DFT results

PBE run on AlAsIn3P3 (space group Amm2) finished: unit-cell edge length a = 3.858 Å, lattice parameter b = 10.99 Å, unit cell dimension c = 7.803 Å, ρ_calc = 5.414 g/cm³, average nearest-neighbor distance = 2.653 Å, d_min(Al–first shell) = 2.567 Å
PBEsol run on zirconium tungsten carbide (ZrWC2) (space group P-6m2) finished: unit-cell edge length a = 3.034 Å, unit cell dimension c = 5.781 Å, ρ_calc = 10.77 g/cm³, average nearest-neighbor distance = 2.231 Å, d_min(Zr–first shell) = 2.359 Å, maximum first-shell bond length around zirconium = 2.359 Å
LDA run on barium lead zirconium oxide (BaPbZr2O6) (space group P4/mmm), -1.5% uniaxial strain parallel to [110] finished: unit-cell edge length a = 4.122 Å, unit cell dimension c = 8.290 Å, ρ_calc = 7.347 g/cm³, average nearest-neighbor distance = 2.226 Å, d_min(Zr–first shell) = 2.051 Å, maximum first-shell bond length around zirconium = 2.094 Å
PBEsol run on alpha-Cs3Sb2Cl9 (space group P321) finished: unit-cell edge length a = 7.524 Å, unit cell dimension c = 9.219 Å, ρ_calc = 3.531 g/cm³, average nearest-neighbor distance = 2.819 Å, d_min(Cl–first shell) = 2.507 Å, maximum first-shell bond length around chlorine = 2.768 Å [experiment: a = 7.633, c = 9.345 Å (diffraction)]
PBE run on Ti7Nb2 intermetallic (space group P-6m2) finished: unit-cell edge length a = 4.636 Å, unit cell dimension c = 8.401 Å, ρ_calc = 5.532 g/cm³, average nearest-neighbor distance = 2.714 Å, d_min(Ti–first shell) = 2.676 Å, maximum first-shell bond length around titanium = 3.027 Å
r2SCAN run on lithium fluoride (space group Fm-3m), pressure: 7.5 GPa finished: unit-cell edge length a = 3.876 Å, ρ_calc = 2.958 g/cm³, average nearest-neighbor distance = 1.938 Å, d_min(F–first shell) = 1.938 Å, maximum first-shell bond length around fluorine = 1.938 Å, relative change in volume ΔV/V0 = -7.538 % [experiment: LiF (Fm-3m) at ambient pressure: density = 2.635 g/cm³ (298 K); LiF (sodium chloride structure, Fm-3m) at ambient pressure: a = 4.02 Å (298 K)]
PBE+U run on CuFeGe2O6 (space group C222) finished: unit-cell edge length a = 5.618 Å, lattice parameter b = 9.822 Å, unit cell dimension c = 5.975 Å
PBEsol run on Pb4SeTe3 (space group Pm-3m) finished: unit-cell edge length a = 6.351 Å, ρ_calc = 8.367 g/cm³, average nearest-neighbor distance = 3.175 Å, d_min(Se–first shell) = 3.175 Å, maximum first-shell bond length around selenium = 3.175 Å
PBEsol run on fcc nickel finished: unit-cell edge length a = 3.461 Å, ρ_calc = 9.402 g/cm³, average nearest-neighbor distance = 2.447 Å, smallest separation between any nickel atom and another atom = 2.447 Å [experiment: a = 3.52 Å, density = 8.85 g/cm³ (99.0% Ni, annealed)]
r2SCAN run on Cs4CdNi3F12 (space group R-3m) finished: unit-cell edge length a = 6.204 Å, unit cell dimension c = 29.96 Å, ρ_calc = 5.228 g/cm³, average nearest-neighbor distance = 2.235 Å, d_min(Cd–first shell) = 2.257 Å, maximum first-shell bond length around cadmium = 2.257 Å [experiment: a = 6.21, c = 30 Å (diffraction)]
PBE run on AlAsIn3Sb3 (space group Pm), +2.4% uniaxial strain parallel to [010] finished: unit-cell edge length a = 7.426 Å, lattice parameter b = 4.616 Å, unit cell dimension c = 7.757 Å, ρ_calc = 5.069 g/cm³, average nearest-neighbor distance = 2.728 Å, d_min(As–first shell) = 2.646 Å
PBEsol run on Fe7Co5Ni2 intermetallic (space group P2/m) finished: unit-cell edge length a = 6.369 Å, lattice parameter b = 2.798 Å, unit cell dimension c = 8.657 Å, ρ_calc = 8.691 g/cm³, average nearest-neighbor distance = 2.408 Å, angle between the a and c axes of the conventional cell = 95.95 °
LDA run on calcium cerium copper oxide (CaCeCuO4) (space group Aem2), ε_biax = -0.5% in the (001) plane finished: unit-cell edge length a = 5.436 Å, lattice parameter b = 5.064 Å, unit cell dimension c = 12.06 Å, ρ_calc = 6.154 g/cm³, average nearest-neighbor distance = 2.030 Å, d_min(Ca–first shell) = 2.208 Å
PBE run on AsPPd2Sr (space group P4mm) finished: unit-cell edge length a = 4.269 Å, unit cell dimension c = 5.374 Å, ρ_calc = 6.892 g/cm³, average nearest-neighbor distance = 2.652 Å
PBEsol run on yttrium orthotantalate (space group P-4m2), pressure: 3 GPa finished: unit-cell edge length a = 3.542 Å, unit cell dimension c = 5.295 Å, ρ_calc = 8.345 g/cm³, average nearest-neighbor distance = 2.095 Å, d_min(Ta–first shell) = 2.022 Å, maximum first-shell bond length around tantalum = 2.255 Å [experiment: YTaO4 (phase not stated) at ambient pressure: density = 7.5 g/cm³ (Nb-activated phosphor)]
PBE run on indium copper oxide (InCu3O2) (space group P2), ε_biax = +2.4% in the (001) plane finished: unit-cell edge length a = 4.800 Å, lattice parameter b = 4.490 Å, unit cell dimension c = 9.255 Å, ρ_calc = 5.745 g/cm³, average nearest-neighbor distance = 1.949 Å, d_min(O–first shell) = 1.844 Å